Computed values

Q: What does DFT-PBE give for Ga4N2PAs [P3m1]?
A: The calculated energy gap is 0.00 eV.

Task: estimate the non-SCC DFTB (tight binding) result for SiO2 [P6222].
Answer: energy relative to the Pna21 phase 1.76 meV/atom

Q: What does WC give for LiSbSe2 [Cm] (+1.5% biaxial strain in the (001) plane) (remark: doubtful: the gap is so narrow that the bands may be crossed or inverted)?
A: The calculated smallest valence-to-conduction band gap at the same k-point is 0.099 eV.

Task: estimate the GLLB-SC result for Zr2N2O [I4/mmm] (external pressure of 3 GPa).
Answer: calculated smallest valence-to-conduction band gap at the same k-point 3.735 eV

Task: estimate the DFT-PBEsol result for BaCuF4 [Cmc21] (+2% strain along [100], no Poisson relaxation).
Answer: density of states within about 0.4 eV of the Fermi energy 0.321 states/eV per atom and energy relative to the unstrained structure 1.401 meV/atom

Q: What does DFT-PBEsol give for NaW2O4 [Fd-3m]?
A: The calculated energy gap is 0.00 eV.

Task: estimate the rigid-ion Morse (force field) result for ordered Sn0.5Si0.5O2 [P2] (biaxially strained by +2.4% in the (010) plane).
Answer: cell volume per atom 15.3 Å³/atom

Q: What does DFT (LDA) give for HfRu2IrO8 [Pmmm]?
A: The density of states within about 0.4 eV of the Fermi energy is 0.562 states/eV per atom.

Task: estimate the MACE-MPA-0 (machine-learned potential) result for SbO [Pm-3m].
Answer: Voigt–Reuss–Hill shear modulus 28.31 GPa, E_VRH 78.75 GPa, C11 181.0 GPa, C12 90.07 GPa, C44 20.41 GPa and ν_VRH 0.391

Q: What does DFT-PBEsol give for Y2Se2Te [I-4m2] (at 4 GPa)?
A: The calculated energy gap is 0.25 eV.

Q: What does WC give for GaBP2 [P-4m2] (external pressure of 1.5 GPa)?
A: The calculated smallest valence-to-conduction band gap at the same k-point is 0.667 eV.

Task: estimate the GLLB-SC result for InGaN2 [Cm] (-1.5% uniaxial strain along [010]).
Answer: conduction-band effective mass 0.10 m0

Task: estimate the GFN1-xTB (tight binding) result for ordered W0.5Mo0.5Se2 [P-6m2] (biaxially strained by -2.4% in the (0001) plane) (remark: doubtful: it relaxed to a cell whose proportions differ from the given one's by over 8%).
Answer: energy relative to the unstrained structure 12.81 meV/atom and mean in-plane stress (negative in compression) -4.609 GPa

Task: estimate the SevenNet-l3i5+D3(BJ) (machine-learned potential) result for MgCdZn4O6 [Cm].
Answer: Voigt–Reuss–Hill shear modulus 33.06 GPa, E_VRH 91.24 GPa, ν_VRH 0.380, longitudinal acoustic velocity (polycrystalline average) 5.647 km/s, polycrystalline transverse sound velocity 2.485 km/s and Debye temperature (elastic) 357.3 K

Q: What does DFT (LDA) give for T-lanthanum copper oxide [I4/mmm] (under uniaxial strain of +2% in the [001] direction)?
A: The calculated energy gap is 0.00 eV.

Q: What does DFT (r2SCAN) give for Zr3Ge3N8 [R-3m]?
A: The density is 5.998 g cm⁻³, the ⟨d_NN⟩ is 1.981 Å, the lattice parameter a is 6.212 Å and the ⟨d⟩ from the Zr site to its 6 NNs is 2.183 Å.

Q: What does DFT-PBEsol give for ThTc2Si2 [I4/mmm] (biaxially strained by +0.8% in the (001) plane) (remark: without LO-TO splitting)?
A: The highest phonon wavenumber at q = 0 (without LO–TO splitting) is 385 cm^-1.

Q: What does optB88-vdW give for a freestanding sheet of ordered Cd0.5Zn0.5Cl2 (+2% in-plane biaxial strain) (remark: without LO-TO splitting)?
A: The highest phonon wavenumber at q = 0 (without LO–TO splitting) is 230 cm^-1.

Task: estimate the vdW-DF result for HfZr2N3 [P-3m1].
Answer: density of states within about 0.4 eV of the Fermi energy 0.329 states/eV per atom

Measurements on Sr2CrN3 (P-1) find a = 5.718, b = 5.954, c = 6.659 Å (single crystal, 173 K, single-crystal X-ray diffraction, on the paper's own axes).
Task: estimate the DFT (r2SCAN) result for Sr2CrN3 [P-1].
Answer: lattice parameter a 5.721 Å, b-axis lattice constant 5.968 Å, unit-cell parameter c 6.660 Å, density 4.758 g cm⁻³, ⟨d_NN⟩ 2.049 Å and minimum first-shell distance around N 1.713 Å

Q: What does DFT (LDA) give for BaSrZrSnO6 [F-43m] (-1% biaxial strain in the (001) plane)?
A: The cell volume per atom is 13.4 Å³/atom.

Q: What does LDA (VWN) give for YGaN2 [P3m1] (biaxially strained by -2.4% in the (0001) plane) (remark: doubtful: it includes the strain energy of another functional's geometry)?
A: The energy relative to the unstrained structure is 1.096 meV/atom.

Measurements on GaSb (zinc blende, F-43m) find a highest zone-centre phonon of 225.6 cm⁻¹ (Raman scattering).
Task: estimate the DFT (r2SCAN) result for wurtzite gallium(III) antimonide (remark: without LO-TO splitting).
Answer: highest phonon wavenumber at q = 0 (without LO–TO splitting) 226 cm^-1

Q: What does DFT-PBEsol give for K3TaNb2O9 [Cm]?
A: The calculated smallest valence-to-conduction band gap at the same k-point is 2.318 eV.